Simulation summary

compound  space group  system  theory  remark  result  measured
Sn5Pb3S2Se2Te4  P1  -  r2SCAN  -  mixing enthalpy with respect to C2/m Pb4SSeTe2 and C2/m Sn4SSeTe2 -3.035 meV/atom  -
NiFe4(110) surface  I4/m  film thickness 9.0 Å  PBE  -  mean NN distance 2.437 angstrom; z_max − z_min of the slab's atomic positions 7.926 angstrom; shortest interatomic distance 2.417 angstrom  -
CuNi2O4  Fd-3m  -  PBEsol  -  DOS within ~0.4 eV of EF 0.552 states/eV per atom; spin polarisation near the Fermi level 43.25 %; largest local spin magnetic moment μ_spin 0.307 μB  -
Co2W2BAs(100) surface  Pmn21  film thickness 5.1 Å  PBEsol  -  mean NN distance 2.157 angstrom; z_max − z_min of the slab's atomic positions 4.219 angstrom; shortest interatomic distance 1.974 angstrom  -
SnPb4Se5(010) surface  R-3m  film thickness 8.6 Å  HSE06  -  computed lowest direct bandgap 1.357 eV  -
WSe2  -  neutral W-on-Se antisite in a sheet, 36-atom cell  HSE06  doubtful  electron affinity 4.12 eV  -
Cu3Co  R-3m  -  MACE-MPA-0 (machine-learned potential)  -  atomic volume 11.7 A^3/atom  -
Al2InB3Sb6  Cm  -  r²SCAN+rVV10  -  DOS within ~0.4 eV of EF 0.081 states/eV per atom  -
Bi2AgCoY2  R3m  -  PET-OMat-S (machine-learned potential)  -  atomic volume 24.8 A^3/atom  -
Mg3Cu5  Amm2  (010) surface, 17.9 Å film  PET-MAD-S 1.6 (machine-learned potential)  -  surface energy σ 1.46 J/m²  -
CoNiB  Fmmm  -  PBEsol  -  atomic volume 8.4 A^3/atom  -
CuAl  P4/mmm  Ag on the Al site, substitution level 1/16  LDA  -  DOS within ~0.4 eV of EF 0.257 states/eV per atom  -
ZnMgO2  Pmc21  -  rigid-ion Morse (force field)  -  atomic volume 11.8 A^3/atom  -
rhombohedral bismuth selenide  -  -  PBE+D3(BJ)  -  atomic volume 28.2 A^3/atom  volume = 28.38 Å³/atom (diffraction)
In3Ni2(0001) surface  P-3m1  film thickness 10.6 Å  LDA  -  computed electronic band gap 0.00 eV  -
rock-salt ZrN  Fm-3m  neutral N vacancy, 32-atom cell, N-rich  PBE  -  E_form 3.15 eV  -